Simulation summary

Crystal & Symmetry & Case & Functional & Remark & Result & experiment \\
\hline
GaTi4C2S & P-6m2 & - & DFT-LDA & - & V/N 12.4 Å³/atom & - \\
Tl2LaAcS4 & P2/m & - & DFT (PBEsol) & - & formation enthalpy -1.49 eV atom⁻¹ & - \\
alpha-magnesium chloride & R-3m & shear strain of +3.6% between the [1-100] and [11-20] directions & rVV10 & - & E_strained − E_unstrained 2.380 meV/atom; tangential stress 0.949 GPa & - \\
Y4PSbBi2 & P2/m & - & HISS & - & V/N 28.6 Å³/atom & - \\
Sn2SrCs2Se2S2 & C2/m & - & SCAN & doubtful: it includes the strain energy of another functional's geometry & energy relative to the composition-weighted average of Cs2SrSn2Se4 and Cs2SrSn2S4 in their C2/m forms -0.930 meV/atom & - \\
Cu2CaBaP2 & P-3m1 & - & HSE06 hybrid DFT & - & V/N 20.9 Å³/atom & - \\
YMg2 & P6/mmm & - & HSE06 hybrid DFT & without LO-TO splitting & highest Γ-point phonon frequency 252 cm^-1 & - \\
InSbTeO6 & P312 & - & DFT-LDA & - & me* 0.28 m0 & - \\
K2PtS2 & Cmc21 & - & PET-OMAD-S (machine-learned potential) & - & V/N 24.4 Å³/atom & K2PtS2 (Immm): volume 23.82 Å³/atom (diffraction) \\
Li2Cu & I4/mmm & - & HSE12s & - & lowest optical-branch frequency at the BZ center (negative for an imaginary mode) 207.6 cm^-1 & - \\
Al2AsSb & P3m1 & at 1 GPa & HSE06 hybrid DFT & - & calculated E_gap 1.02 eV & - \\
ZnPdLaSi2 & I-4m2 & - & WC & - & V/N 17.8 Å³/atom & - \\
AgCd2Fe & P4/mmm & - & DFT-LDA & - & magnetic moment per atom 0.58 Bohr magnetons per atom & - \\
NiCu2Si & I-4m2 & - & PET-OMat-S (machine-learned potential) & - & formation enthalpy -0.19 eV atom⁻¹ & - \\
Mg3ZnGe8 & R-3m & - & DFT (PBEsol) & - & C33 83.87 GPa; C44 18.84 GPa; Poisson's ratio (Voigt–Reuss–Hill average) 0.304; polycrystalline longitudinal elastic wave velocity vl 4.293 km/s; transverse sound velocity vt of the polycrystalline aggregate 2.277 km/s; ΘD (elastic) 277.5 K & - \\
moganite (silica) & - & +1.5% (010) biaxial strain & HISS & - & calculated E_gap 8.75 eV & unstrained SiO2 (P3221): optical gap 9.65 eV (low-loss EELS onset) \\
Ta2CoIr3 & R-3m & - & MS-PBEl & - & V/N 14.8 Å³/atom & - \\
Ta3NbW2Mo2 & Pmm2 & - & DFT (PBEsol) & - & bulk resistivity at room temperature 4.6 micro-ohm cm & - \\
InNaTe2 & I4/mcm & - & DFT (PBEsol) & - & calculated smallest direct gap 0.710 eV & - \\
Cu2PtPd5 & I4/mmm & - & PET-OMat-S (machine-learned potential) & - & transverse sound velocity vt of the polycrystalline aggregate 2.040 km/s; ΘD (elastic) 280.5 K & - \\
Zn3LaCd2 & P6/mmm & - & DFT (PBEsol) & - & C33 139.4 GPa; C44 45.70 GPa; polarization-averaged intraband plasma energy 4.024 eV; unscreened plasma energy in the basal plane 3.675 eV; unscreened plasma frequency along c 4.644 eV; (ρλ)_avg over directions 17.67 10⁻¹⁶ Ω m² & - \\
TiRu3RhAl3 & Amm2 & - & optB88-vdW & - & density of states N(E) averaged over approximately EF ± 0.2 eV 0.467 states/eV per atom & - \\
Au2CuSn & R3m & - & SevenNet-0 (machine-learned potential) & - & C44 5.03 GPa; Poisson's ratio (Voigt–Reuss–Hill average) 0.474; polycrystalline longitudinal elastic wave velocity vl 2.798 km/s; transverse sound velocity vt of the polycrystalline aggregate 0.619 km/s; ΘD (elastic) 77.96 K & - \\
zinc-blende BeS & F-43m & +1% biaxial strain in the (110) plane & WC & - & calculated E_gap 2.92 eV & unstrained BeS (F-43m): band gap 5.5 eV \\